DFT results

Task: estimate the r2SCAN result for Ho₂NiGe₆ [Cmce] (spin polarisation off).
Answer: volume per atom 18.6 Å³ per atom

Q: What does PBEsol give for Ti2CuAl5 [P4/mmm]?
A: The volume per atom is 14.8 Å³ per atom.

Q: What does r2SCAN+D4 give for PtTe [R-3m]?
A: The volume per atom is 23.0 Å³ per atom.
Measurements on PtTe (R-3m) find a volume of 22.65 Å³/atom (diffraction).

Task: estimate the r2SCAN result for Ni₂ScIn₂SnO₈ [C2/m].
Answer: volume per atom 12.3 Å³ per atom

Q: What does r2SCAN+U give for Lu₃Cu₆ScIn₂O₁₂ [P-31m]?
A: The volume per atom is 13.9 Å³ per atom.

Task: estimate the r2SCAN result for FePdP [P4/nmm].
Answer: volume per atom 13.8 Å³ per atom

Q: What does HSE06 give for SrLaGaSnO₆ [Pc]?
A: The volume per atom is 12.5 Å³ per atom.

Q: What does r2SCAN give for Co₃Ge [P6₃/mmc]?
A: The volume per atom is 11.3 Å³ per atom.